Computed values

compound & symmetry & functional & atomic volume [Å^3/atom] & measured \\
\hline
CaGeTa & P4/nmm & r2SCAN & 22.0 & - \\
CaRhCuGe2 & I-4m2 & r2SCAN & 17.6 & - \\
CuK$_{2}$O$_{6}$Pt$_{2}$ & C2/m & r2SCAN+U & 13.9 & - \\
Bi$_{2}$Hf$_{2}$Ti & Cmc2$_{1}$ & r2SCAN & 22.6 & - \\
Ru2AlP & P4/mmm & r2SCAN & 12.7 & - \\
BiRuTe & P2$_{1}$/c & r2SCAN & 23.6 & - \\
GaKO$_{6}$Se$_{2}$ & Pnma & r2SCAN & 14.7 & volume 14.53 Å³/atom (173 K, diffraction) \\
ScIrGa2 & P21/m & r2SCAN & 16.7 & - \\
Br$_{4}$CuKNa$_{2}$ & Cmcm & r2SCAN+rVV10 & 26.8 & - \\
Ca$_{2}$Rh$_{3}$Sb & R-3m & r2SCAN & 19.0 & - \\
CuPSe$_{4}$Tl$_{2}$ & I-4 & r2SCAN+rVV10 & 26.0 & - \\
Y2NiIrIn4 & Amm2 & r2SCAN & 21.2 & - \\
Ac2GeF8 & C2 & r2SCAN & 15.3 & - \\
ClLaO$_{3}$Se & Pnma & r2SCAN & 21.2 & - \\
ZnMn4N3 & P63/mmc & r2SCAN & 10.6 & - \\
H$_{2}$KN & P2$_{1}$/m & r2SCAN+rVV10 & 12.7 & volume 13.86 Å³/atom (diffraction) \\
Ge$_{2}$PdTi$_{6}$ & P-62m & r2SCAN & 16.4 & - \\
VMnAs2 & Pmc21 & r2SCAN & 16.5 & - \\
Mg$_{2}$Pt$_{3}$Sb$_{3}$V & Cc & r2SCAN & 20.1 & - \\
CuRu$_{4}$Ti$_{5}$ & P4/mmm & r2SCAN & 14.4 & - \\
Au$_{4}$In$_{6}$Rb & P-6m2 & r2SCAN & 23.6 & volume 23.05 Å³/atom (293 K, diffraction) \\
CeMnNi$_{4}$ & F-43m & r2SCAN & 13.8 & - \\
Ca$_{2}$Cu$_{3}$GaO$_{9}$Sr$_{2}$ & Ima2 & r2SCAN & 12.5 & - \\
Tl3NiMn2F9 & P-3m1 & r2SCAN+U & 14.7 & - \\
Hg$_{2}$TcZr$_{3}$ & P4/mmm & r2SCAN & 20.3 & - \\
Ge$_{2}$La$_{2}$OY$_{2}$ & I4/mmm & r2SCAN & 24.5 & - \\
FeP$_{8}$W & P-31c & r2SCAN & 14.4 & - \\
C$_{16}$H$_{16}$O$_{3}$ & P-1 & r2SCAN+rVV10 & 9.0 & - \\
BrHINp & R3m & r2SCAN+rVV10 & 26.0 & - \\
AsInTe$_{2}$Y$_{4}$ & P2/m & r2SCAN+rVV10 & 28.1 & - \\
GaIr$_{3}$V$_{2}$ & P4/mmm & r2SCAN & 13.8 & - \\
C$_{6}$H$_{6}$Br$_{2}$Cl$_{2}$CuN$_{4}$ & P2$_{1}$/c & r2SCAN+rVV10 & 13.0 & volume 13.75 Å³/atom (295 K, diffraction) \\